BiBaAsO6 in P312, same cell size and shape as SrBiAsO6; PBEsol; computed Eg (direct) 1.889 eV
IrNaSe2 in R3m, same cell size and shape as NaIrS2; PBEsol0; computed Eg (direct) 2.305 eV
2H-SiC in P63mc, -1.6% uniaxial strain along [1-100]; HSE06; computed Eg (direct) 5.121 eV; vs measured: unstrained SiC (3C, F-43m): smallest direct gap 6.0 eV (298 K)
PtRuO4 in Cmmm, biaxially strained by +2.4% in the (001) plane, cell otherwise fixed; HISS (remark: doubtful: the run may have ended in a false, metastable or unconverged electronic or spin state); computed Eg (direct) 0.904 eV
Cu2ScYO2Te2 in P4mm; AM05+U; computed Eg (direct) 1.215 eV
GaAl3As3Sb in P3m1; optB88-vdW (remark: doubtful: the gap is so narrow that the bands may be crossed or inverted); computed Eg (direct) 0.106 eV
Zn6S5Te in Cm; HSE06; computed Eg (direct) 1.808 eV
HgAg2Cl2Br2 in C2, sheared by +2.25% between the [001] and [010] axes; DD-PBE0; computed Eg (direct) 3.303 eV
InNaCs2H6 in Fm-3m, at a pressure of 4.5 GPa; GW (G0W0@HSE06); computed Eg (direct) 4.162 eV
alpha-tin selenide, sheared by +6.75% between the [010] and [100] axes; r2SCANh; computed Eg (direct) 1.579 eV; vs measured: unstrained SnSe (orthorhombic (GeS-type, Pnma)): smallest direct gap 1.07 eV (single crystal, 20 K, photoreflectance)
Ga2TeS in P-3m1, +4.5% shear strain between [1-100] and [0001]; HSEsol; computed Eg (direct) 1.415 eV
Al2In5P4As3 in R3m; HSE06; computed Eg (direct) 1.261 eV; hole conductivity effective mass (directional harmonic mean) 0.211 m0